Calculated properties

| Compound | Space group | Case | Functional | Remark | Maximum zone-center phonon frequency (no LO-TO splitting) [cm^-1] | lab value |
|---|---|---|---|---|---|---|
| cubic Ag2O | Pn-3m | +1.6% biaxial strain in the (110) plane, other dimensions held | PBEsol | without LO-TO splitting | 538 | unstrained Ag2O (Pn-3m): highest zone-centre phonon 540 cm⁻¹ (powder, 300 K, far-infrared absorption) |
| orthorhombic MoWN$_2$ | Pmm2 | - | PBE | without LO-TO splitting | 569 | - |
| orthorhombic FeBaSTe | Pmm2 | - | PET-OMat-S (machine-learned potential) | doubtful: it relaxed to a cell whose proportions differ from the given one's by over 8%; without LO-TO splitting | 347 | - |
| Lu3InS4 | Pm-3m | - | PBE | without LO-TO splitting | 244 | - |
| monoclinic InNi$_2$Sb | P2$_1$ | - | PET-OMat-S (machine-learned potential) | doubtful: it relaxed to a cell whose proportions differ from the given one's by over 8%; without LO-TO splitting | 215 | - |
| monoclinic GaLiSiO$_4$ | C2/m | 12 GPa | PBEsol | without LO-TO splitting | 1028 | - |
| SnSi4C5 | I-4m2 | +5.4% shear strain between [100] and [001] | PBE | without LO-TO splitting | 867 | - |
| cubic SrS | Fm$\bar{3}$m | cell parameters taken from SrSe | PBE | without LO-TO splitting | 127 | unstrained SrS (Fm-3m): zone-centre TO phonon 185 cm⁻¹ |
| CsPbClBr2 | P4/mmm | - | LDA | without LO-TO splitting | 175 | - |
| orthorhombic AlB$_3$N$_2$P$_2$ | Pmm2 | - | PBE+D3(BJ) | without LO-TO splitting | 1387 | - |
| Ge$_2$SSe | - | two-dimensional structure | PET-OMat-S (machine-learned potential) | without LO-TO splitting | 299 | - |
| tetragonal Mn$_2$Cr$_2$C | P4/mmm | - | PET-OMat-S (machine-learned potential) | without LO-TO splitting | 786 | - |
| tetragonal Sr$_2$NaSiI | P4mm | +2% [001] uniaxial strain | PET-OMat-S (machine-learned potential) | without LO-TO splitting | 228 | - |
| R8 Si | R-3 | -1% uniaxial strain along [0001] | PBE | without LO-TO splitting | 473 | unstrained Si (Fd-3m): highest zone-centre phonon 520 cm⁻¹ (Raman scattering) |
| monoclinic GaIn$_3$N$_4$ | Pm | [010]–[100] shear strain: +3.6% | r²SCAN | without LO-TO splitting | 624 | - |
| hcp Ni | P6$_3$/mmc | biaxially strained by -1.6% in the (11$\bar{2}$0) plane | CHGNet 0.3.0 (machine-learned potential) | without LO-TO splitting | 324 | - |
| CdTe | - | cell parameters taken from HgTe | PBE | without LO-TO splitting | 126 | unstrained CdTe (F-43m): highest zone-centre phonon 141 cm⁻¹ (Raman scattering) |
| InGaAs2 | P3m1 | - | PBEsol | without LO-TO splitting | 248 | - |
| WNbMo2 | Fm-3m | - | MACE-MPA-0 (machine-learned potential) | without LO-TO splitting | 237 | - |
| NiAs-type PbPt | - | - | PBE | without LO-TO splitting | 155 | - |
| NbWTe4 | P-6m2 | - | rVV10 | without LO-TO splitting | 244 | - |
| rhombohedral W$_6$LiSe$_8$ | R$\bar{3}$ | - | GFN1-xTB (tight binding) | without LO-TO splitting | 471 | - |
| TaS2 | - | sheet, +1.5% biaxial strain in its plane | PET-OMat-S (machine-learned potential) | without LO-TO splitting | 346 | - |
| orthorhombic Ga$_3$In$_2$Sb$_2$As$_3$ | Imm2 | - | PET-OMAD-S (machine-learned potential) | without LO-TO splitting | 240 | - |